Calculated properties

ReTiS₄ (P-3m1), lattice fixed to that of WReS₄ by PBE+D3(BJ) (remark: doubtful) -> density of states within about 0.4 eV of the Fermi level 0.565 states/eV per atom
Sn₂Si₄C₅Ge (Cm), +2.25% [010]/[100] shear strain by PBEsol -> density of states within about 0.4 eV of the Fermi level 0.126 states/eV per atom, energy relative to the unstrained cell 1.794 meV/atom, shear stress 1.903 GPa
MnPd (C2/m), at 6 GPa by SCAN -> density of states within about 0.4 eV of the Fermi level 0.527 states/eV per atom, largest spin moment on one atom 3.884 μB; vs measured: MnPd (CuAuI type, P4/mmm) at ambient pressure: ordered moment 4.4 μB (for Mn, 298 K, neutron diffraction)
GaAlNAs (P3m1), +2% biaxial strain in the (0001) plane by r2SCAN -> density of states within about 0.4 eV of the Fermi level 0.081 states/eV per atom
VTa₃O₈ (P2/m), +1% biaxial strain parallel to (001) by PBE -> density of states within about 0.4 eV of the Fermi level 0.449 states/eV per atom, spin polarisation near the Fermi level 33.76 %, largest spin moment on one atom 2.060 μB, mean in-plane stress, positive in tension 2.254 GPa
WTa3O8 (Pmmm), +1.6% uniaxial strain along [100], other dimensions held by LAK -> density of states within about 0.4 eV of the Fermi level 0.422 states/eV per atom
TaCr5N6 (P-6m2), at 12 GPa by SCAN -> density of states within about 0.4 eV of the Fermi level 0.627 states/eV per atom
Cu4Sn4AsP3 (P-43m) by PBEsol -> density of states within about 0.4 eV of the Fermi level 0.295 states/eV per atom
AlTi₂O₄ (Fd-3m), at 3 gigapascals by GFN1-xTB (tight binding) -> density of states within about 0.4 eV of the Fermi level 1.192 states/eV per atom
Mo₂Ti₂ZrHfN₆ (Pm), +2% biaxial strain parallel to (001) by r2SCAN -> density of states within about 0.4 eV of the Fermi level 0.302 states/eV per atom, energy relative to the unstrained cell 11.64 meV/atom, mean in-plane stress, positive in tension 8.758 GPa
Ni₃CoSi₈ (R-3m) by LDA -> density of states within about 0.4 eV of the Fermi level 0.205 states/eV per atom
TiHfN₂ (C2) by PBEsol -> density of states within about 0.4 eV of the Fermi level 0.385 states/eV per atom
Pt₆CoHf (P4/mmm) by r2SCAN -> density of states within about 0.4 eV of the Fermi level 0.637 states/eV per atom, largest spin moment on one atom 2.447 μB
Nb₂CN (R-3m) by PBEsol -> density of states within about 0.4 eV of the Fermi level 0.321 states/eV per atom
NiCo₅HfGe₆ (Cmm2) by PBEsol -> density of states within about 0.4 eV of the Fermi level 0.711 states/eV per atom, spin polarisation near the Fermi level 1.44 %, largest spin moment on one atom 0.167 μB
Pt₃Fe (P4/mmm), at 1.5 gigapascals by r2SCAN -> density of states within about 0.4 eV of the Fermi level 0.702 states/eV per atom, largest spin moment on one atom 3.526 μB; vs measured: Pt3Fe (phase not stated) at ambient pressure: ordered moment 3.3 μB (for Fe)
Sn₃MoS₈ (R-3m), -3.6% biaxial strain parallel to (11-20) by PBE -> density of states within about 0.4 eV of the Fermi level 0.366 states/eV per atom, spin polarisation near the Fermi level 40.98 %, largest spin moment on one atom 1.230 μB, energy relative to the unstrained cell 16.85 meV/atom, mean in-plane stress, positive in tension -2.995 GPa
Fe₈MoW₃ (P3m1) by PBE (remark: doubtful) -> density of states within about 0.4 eV of the Fermi level 1.160 states/eV per atom, spin polarisation near the Fermi level 8.19 %, largest spin moment on one atom 1.189 μB
Fe₂Sr₃O₅Br₂ (I4/mmm) by PBEsol -> density of states within about 0.4 eV of the Fermi level 0.308 states/eV per atom, spin polarisation near the Fermi level -23.80 %, largest spin moment on one atom 3.017 μB; vs measured: ordered moment 4.08 μB (for Fe, 4 K, neutron powder diffraction)
SnZnAu₂Se₄ (Aem2) by LDA -> density of states within about 0.4 eV of the Fermi level 0.298 states/eV per atom
HgSTe₄ (Pmmn) by PBE (remark: doubtful) -> density of states within about 0.4 eV of the Fermi level 0.533 states/eV per atom
Mo₆SbS₈ (R-3) by PW91 (remark: doubtful) -> density of states within about 0.4 eV of the Fermi level 0.386 states/eV per atom
Sn₂CuAu (P3m1), uniaxially strained by +1% along [0001] by PBEsol -> density of states within about 0.4 eV of the Fermi level 0.330 states/eV per atom
V₂NbHfO₈ (C2/m), spin-unpolarized by PBE (remark: doubtful) -> density of states within about 0.4 eV of the Fermi level 0.842 states/eV per atom